{"compound": "tetragonal Zr₆C₂O", "space_group": "P4₂/mnm, no. 136", "method": "DFT (LDA)", "density of states N(E) averaged over approximately E_F ± 0.4 eV [states/eV per atom]": 0.609}
{"compound": "hexagonal HfMo₆P₄", "space_group": "P-6m2, no. 187", "system": "under an applied pressure of 1.5 GPa", "method": "DFT-PBEsol", "density of states N(E) averaged over approximately E_F ± 0.4 eV [states/eV per atom]": 0.659}
{"compound": "orthorhombic Ru₂BC₃", "space_group": "Fmm2, no. 42", "method": "PBEsol+SOC", "density of states N(E) averaged over approximately E_F ± 0.4 eV [states/eV per atom]": 0.554}
{"compound": "monoclinic Cr₂Cu₂SbS₆", "space_group": "C2/m, no. 12", "system": "magnetic ordering: UUD", "method": "DFT (r2SCAN)", "density of states N(E) averaged over approximately E_F ± 0.4 eV [states/eV per atom]": 0.178, "spin polarization near the Fermi level [%]": 9.62, "highest spin magnetic moment among all atomic sites [Bohr magnetons]": 2.678, "E − E(FM start) [meV per Cr atom]": 115.1}
{"compound": "trigonal Ti₄SnS₆Se₄", "space_group": "P3m1, no. 156", "system": "under an applied pressure of 0.5 GPa", "method": "rev-vdW-DF2", "density of states N(E) averaged over approximately E_F ± 0.4 eV [states/eV per atom]": 0.316}
{"compound": "Al3Ga3N5As", "space_group": "P3m1", "method": "DFT (r2SCAN)", "density of states N(E) averaged over approximately E_F ± 0.4 eV [states/eV per atom]": 0.103}
{"compound": "Mo2Co3Al", "space_group": "P63/mmc", "method": "DFT (r2SCAN)", "density of states N(E) averaged over approximately E_F ± 0.4 eV [states/eV per atom]": 1.230, "energy difference ΔE with respect to the Cmmm phase [meV/atom]": -51.98}
{"compound": "monoclinic MnFe₄Pt₃", "space_group": "Pm, no. 6", "system": "(001)-plane biaxial strain: -2%", "method": "DFT-PBEsol", "density of states N(E) averaged over approximately E_F ± 0.4 eV [states/eV per atom]": 0.977, "highest spin magnetic moment among all atomic sites [Bohr magnetons]": 2.756, "elastic strain energy [meV/atom]": 13.14, "average in-plane stress (tensile positive) [GPa]": -8.744}
{"compound": "monoclinic CaPdSi", "space_group": "P2₁/c, no. 14", "method": "hybrid DFT (HSE06)", "density of states N(E) averaged over approximately E_F ± 0.4 eV [states/eV per atom]": 0.300}
{"compound": "Ag2FeCuAs2O8", "space_group": "P-4", "method": "OFR2", "density of states N(E) averaged over approximately E_F ± 0.4 eV [states/eV per atom]": 0.193, "spin polarization near the Fermi level [%]": -78.01, "highest spin magnetic moment among all atomic sites [Bohr magnetons]": 3.628}
{"compound": "monoclinic CoRu₅Sn₆", "space_group": "C2/m, no. 12", "system": "(001)-plane biaxial strain: +1.2%", "method": "DFT (r2SCAN)", "density of states N(E) averaged over approximately E_F ± 0.4 eV [states/eV per atom]": 0.638, "spin polarization near the Fermi level [%]": -34.89, "highest spin magnetic moment among all atomic sites [Bohr magnetons]": 1.927}
{"compound": "tetragonal BaCrS₂", "space_group": "P4/nmm, no. 129", "system": "ferromagnetic alignment", "method": "DFT (r2SCAN)", "density of states N(E) averaged over approximately E_F ± 0.4 eV [states/eV per atom]": 0.170, "spin polarization near the Fermi level [%]": 99.93, "highest spin magnetic moment among all atomic sites [Bohr magnetons]": 3.307}
{"compound": "SrLaO4", "space_group": "Cm", "method": "DFT (LDA)", "density of states N(E) averaged over approximately E_F ± 0.4 eV [states/eV per atom]": 0.970}
{"compound": "tetragonal CaMnRuGe₂", "space_group": "I-4m2, no. 119", "system": "magnetic ordering: UUD", "method": "WC", "density of states N(E) averaged over approximately E_F ± 0.4 eV [states/eV per atom]": 0.659, "spin polarization near the Fermi level [%]": -3.40, "highest spin magnetic moment among all atomic sites [Bohr magnetons]": 2.576, "ΔE vs. the calculation with initially parallel spins [meV per Mn atom]": 140.3}
{"compound": "tetragonal CrN", "space_group": "I4/mmm, no. 139", "system": "(110)-plane biaxial strain: -2%", "method": "r2SCAN+SOC", "density of states N(E) averaged over approximately E_F ± 0.4 eV [states/eV per atom]": 0.170, "highest spin magnetic moment among all atomic sites [Bohr magnetons]": 2.598, "maximum absolute site-resolved orbital moment m_orb [Bohr magnetons]": 0.023, "experimental value": "unstrained CrN (orthorhombic antiferromagnetic, Pnma): ordered moment = 2.36 μB (for Cr, neutron diffraction)"}
{"compound": "tetragonal VMnFeMg", "space_group": "P4/nmm, no. 129", "method": "r2SCAN+rVV10", "remark": "doubtful", "density of states N(E) averaged over approximately E_F ± 0.4 eV [states/eV per atom]": 0.669, "spin polarization near the Fermi level [%]": -19.91, "highest spin magnetic moment among all atomic sites [Bohr magnetons]": 3.623, "energy relative to the ordered F-43m structure [meV/atom]": -31.55}
{"compound": "tetragonal MnNi₁₂Ag₃", "space_group": "P4/mmm, no. 123", "method": "DFT-PBEsol", "density of states N(E) averaged over approximately E_F ± 0.4 eV [states/eV per atom]": 1.434, "spin polarization near the Fermi level [%]": -36.13, "G_VRH [GPa]": 83.11, "Young's modulus E in the Hill approximation [GPa]": 218.0, "C11 [GPa]": 255.1, "C12 [GPa]": 162.7}
{"compound": "monoclinic Co₂PdPtNi₈", "space_group": "C2/m, no. 12", "method": "hybrid DFT (HSE06)", "density of states N(E) averaged over approximately E_F ± 0.4 eV [states/eV per atom]": 0.263, "spin polarization near the Fermi level [%]": -25.06, "highest spin magnetic moment among all atomic sites [Bohr magnetons]": 2.313}
{"compound": "orthorhombic UVC₂", "space_group": "Pnma, no. 62", "method": "r2SCAN+SOC", "density of states N(E) averaged over approximately E_F ± 0.4 eV [states/eV per atom]": 1.049}
{"compound": "orthorhombic TaRuP", "space_group": "Pnma, no. 62", "method": "AM05", "density of states N(E) averaged over approximately E_F ± 0.4 eV [states/eV per atom]": 0.356}
{"compound": "orthorhombic TiRuAl", "space_group": "Amm2, no. 38", "method": "r2SCAN+rVV10", "density of states N(E) averaged over approximately E_F ± 0.4 eV [states/eV per atom]": 0.941}
{"compound": "orthorhombic Pt₁₀CdIn", "space_group": "Cmmm, no. 65", "system": "(001)-plane biaxial strain: +0.8%", "method": "DFT-PBEsol", "density of states N(E) averaged over approximately E_F ± 0.4 eV [states/eV per atom]": 0.859, "elastic strain energy [meV/atom]": 1.209, "average in-plane stress (tensile positive) [GPa]": 1.596}
{"compound": "tetragonal TiFeN", "space_group": "P4/nmm, no. 129", "system": "90° spiral magnetic order", "method": "DFT-PBEsol", "density of states N(E) averaged over approximately E_F ± 0.4 eV [states/eV per atom]": 0.773, "highest spin magnetic moment among all atomic sites [Bohr magnetons]": 1.734, "relative energy ΔE (FM start = 0) [meV per Fe atom]": 130.6}
{"compound": "monoclinic Sr₂HfSbO₆", "space_group": "P2₁/c, no. 14", "method": "vdW-DF2", "density of states N(E) averaged over approximately E_F ± 0.4 eV [states/eV per atom]": 0.198}
{"compound": "Pd5Si2", "space_group": "C2/c", "system": "at 8 GPa", "method": "rSCAN", "density of states N(E) averaged over approximately E_F ± 0.4 eV [states/eV per atom]": 0.298}
{"compound": "Cu5AuAg2In6Sn2", "space_group": "Fmm2", "method": "DFT (r2SCAN)", "remark": "doubtful", "density of states N(E) averaged over approximately E_F ± 0.4 eV [states/eV per atom]": 0.291}
{"compound": "monoclinic Ni₇Zn₃", "space_group": "C2/m, no. 12", "system": "magnetic moments reversed on every other (010) plane", "method": "DFT (r2SCAN)", "remark": "doubtful: a label or description may not fit the structure that was computed", "density of states N(E) averaged over approximately E_F ± 0.4 eV [states/eV per atom]": 0.861, "highest spin magnetic moment among all atomic sites [Bohr magnetons]": 0.433, "ΔE relative to the ferromagnetic (FM) start [meV per Ni atom]": 9.51}
{"compound": "tetragonal CuAuLi₈", "space_group": "I4₁/a, no. 88", "method": "LDA+SOC", "density of states N(E) averaged over approximately E_F ± 0.4 eV [states/eV per atom]": 0.354}
{"compound": "cubic CdIn₃Ir₄Rh₄Al₄", "space_group": "P-43m, no. 215", "method": "hybrid DFT (HSE06)", "density of states N(E) averaged over approximately E_F ± 0.4 eV [states/eV per atom]": 0.197}
{"compound": "monoclinic Fe₁₀CoPd", "space_group": "C2/m, no. 12", "system": "-1% strain applied along the [010] axis", "method": "DFT-PBEsol", "density of states N(E) averaged over approximately E_F ± 0.4 eV [states/eV per atom]": 0.859, "spin polarization near the Fermi level [%]": -6.27, "highest spin magnetic moment among all atomic sites [Bohr magnetons]": 2.706, "elastic strain energy [meV/atom]": 0.583, "stress along the uniaxial loading direction (positive for tension) [GPa]": -1.596}
{"compound": "rhombohedral Hf₂Nb₂WC₅", "space_group": "R3m, no. 160", "system": "under an applied pressure of 6 GPa", "method": "DFT-PBEsol", "density of states N(E) averaged over approximately E_F ± 0.4 eV [states/eV per atom]": 0.288}
{"compound": "Mn5Co6Ga", "space_group": "Cmmm", "method": "hybrid DFT (HSE06)", "remark": "doubtful: the cell isn't fully relaxed", "density of states N(E) averaged over approximately E_F ± 0.4 eV [states/eV per atom]": 0.472, "spin polarization near the Fermi level [%]": -46.39, "highest spin magnetic moment among all atomic sites [Bohr magnetons]": 3.905}